DFT results

* WMoCo2 (Cmmm): vdW-DF2 mean atomic volume 13.9 Å^3/atom
* calcium titanate (CaTiO3) (Imma): DFT-PBEsol mean atomic volume 11.1 Å^3/atom [experiment: CaTiO3 (Pnma): volume = 11.18 Å³/atom (diffraction)]
* cobalt mononitride (CoN) (F-43m), at p = 3 GPa: DFT-HSE06 mean atomic volume 9.1 Å^3/atom
* 1T-NbSe2 (P-3m1): vdW-DF-C09 mean atomic volume 21.2 Å^3/atom [experiment: NbSe2 (P-6m2): volume = 21.56 Å³/atom (diffraction)]
* Mg2LaHgP3 (P63/mmc): DFT-HSE06 mean atomic volume 23.9 Å^3/atom
* vacancy-ordered double perovskite Rb2SeBr6 (Fm-3m): PET-MAD-S 1.6 (machine-learned potential) mean atomic volume 33.5 Å^3/atom
* MgCuZn (I4mm): DFT (LDA) mean atomic volume 14.1 Å^3/atom
* cesium hexafluorobromate (CsBrF6) (R-3m), ε_biax = +0.75% in the (11-20) plane: DFT-r2SCAN mean atomic volume 19.0 Å^3/atom [experiment: unstrained CsBrF6 (R-3): volume = 17.48 Å³/atom (diffraction)]
* Lu2Zr2Ag (I4/mmm): DFT-HSE06 mean atomic volume 24.3 Å^3/atom
* Mg4Te3Se (Pm-3m): DFT-PBEsol mean atomic volume 24.5 Å^3/atom
* BeMgSn2As4 (I-42m): rVV10 mean atomic volume 25.8 Å^3/atom
* AgHg2GaSe4 (I-42m): r2SCAN+D3(BJ) mean atomic volume 26.7 Å^3/atom
* Sn5C3Ge2 (I-4m2): PET-OMat-S (machine-learned potential) mean atomic volume 21.2 Å^3/atom
* Tl2SnTe (I-42d): DFT-PBEsol mean atomic volume 38.3 Å^3/atom
* Hf3Ru2Pd (P4/mmm): DFT-r2SCAN mean atomic volume 17.3 Å^3/atom
* CdZn4Se4Te (Imm2): DFT-PBEsol mean atomic volume 24.5 Å^3/atom
* LiNaNb2O6 (Pmm2): DFT-r2SCAN mean atomic volume 12.5 Å^3/atom
* brownmillerite-type Sr2In2O5, ε_biax = -2.4% in the (100) plane: DFT-PBEsol mean atomic volume 15.1 Å^3/atom [experiment: unstrained Sr2In2O5 (Ima2): volume = 15.46 Å³/atom (diffraction)]
* InFBrI (R3m): r2SCAN+D3(BJ) mean atomic volume 24.8 Å^3/atom
* ZrCuAl2 (P4/mmm): PET-OMat-S (machine-learned potential) mean atomic volume 16.4 Å^3/atom
* AlSI (C2/m): r2SCAN+D3(BJ) mean atomic volume 29.9 Å^3/atom
* CH5NO2 (Pc), at p = 1 GPa: HSE06+D3(BJ) mean atomic volume 8.3 Å^3/atom
* Fe3Rh (Pm-3m): DFT-HSE06 (remark: not the ground state) mean atomic volume 13.3 Å^3/atom
* RuAsSe (P21/c): PET-OMat-S (machine-learned potential) mean atomic volume 18.0 Å^3/atom
* CuIn (P63/mmc): DFT-PBEsol mean atomic volume 18.2 Å^3/atom
* TiNi3In2 (P4/mmm): DFT-r2SCAN mean atomic volume 14.5 Å^3/atom
* Ti2RuRh (Fm-3m): DFT-r2SCAN mean atomic volume 14.5 Å^3/atom
* CdRhF6 (R-3): DFT-r2SCAN mean atomic volume 13.7 Å^3/atom
* V2Al (I4/mmm): DFT-PBEsol mean atomic volume 13.8 Å^3/atom
* Ag2MgGeS2Te2 (Fmm2): DFT-HSE06 mean atomic volume 27.0 Å^3/atom
* 2H-MoTe2 (P63/mmc): rVV10 mean atomic volume 26.8 Å^3/atom [experiment: volume = 24.96 Å³/atom (diffraction)]
* ScW5 (Cmmm): vdW-DF mean atomic volume 17.1 Å^3/atom